First-principles data

1. ordered Ge2.5Si1.5C [Cm]: LDA (remark: doubtful) N(E) within ~0.2 eV of EF 0.065 states/eV per atom
2. BiSbTe3 [R3m], atomically thin sheet, 1 layer: r²SCAN+rVV10 (remark: doubtful) VBM depth below vacuum 5.29 eV
3. Nb2ScYO8 [P2]: MACE-MPA-0 (machine-learned potential) formation energy -3.21 eV atom⁻¹
4. CdY4As4S(11-20) slab [R3m], 6.8 Å film: PBE nearest-neighbor distance averaged over all atoms 2.684 Å, film thickness t from the outermost nuclear positions 4.841 Å, separation of the closest pair of atoms 2.541 Å
5. ordered Si1.5Sn0.5C [P321]: LDA V/N 14.1 Å³ per atom
6. SnGeSi2O8 [Pm]: r²SCAN calculated band gap 3.15 eV
7. rock-salt TaC [Fm-3m]: PBEsol N(E) within ~0.2 eV of EF 0.309 states/eV per atom, average vF 9.770 10⁵ m/s
8. TaTe4(100) slab [P4/mcc], 13.2 Å film: PBEsol calculated band gap 0.00 eV; vs measured: bulk TaTe4 (P4/mcc): band gap 0 eV (metallic, no gap)
9. BN [P-6m2], sheet, 1 layer: vdW-DF-cx CBM depth below vacuum 1.81 eV; vs measured: BN (cubic, F-43m): electron affinity -0.3 eV
10. GeSi3C3Sn [P3m1], substitutional aluminum impurity at the silicon site (Al_Si) (next to 3 C), 1 in 12: PBEsol (remark: doubtful) N(E) within ~0.4 eV of EF 0.106 states/eV per atom
11. thortveitite-type In2Ge2O7(110) slab [C2/m], 5.3 Å film: PBE VBM depth below vacuum 7.40 eV
12. ordered Sn0.5Si0.5O2 [C2221]: PBE orientationally averaged effective hole mass (harmonic average) 4.082 m_0
13. Nb2HfO6 [P42/mnm], neutral Hf vacancy, 36-atom cell: HSE06 (remark: doubtful) net magnetic moment of the simulation cell (spin only) 0.250 μB, max. atomic spin moment ms 0.060 μB
14. Ga2Fe6Mn6AsP [I-42m]: PBEsol V/N 11.4 Å³ per atom
15. Ca2OsH6 [Fm-3m]: PW91 Γ-point frequency of the computational cell's topmost phonon branch 1928 cm-1
16. WSnO5 [Cm]: PBE calculated max. energy gap near EF 2.060 eV, calculated gap between the highest occupied and lowest unoccupied levels 2.060 eV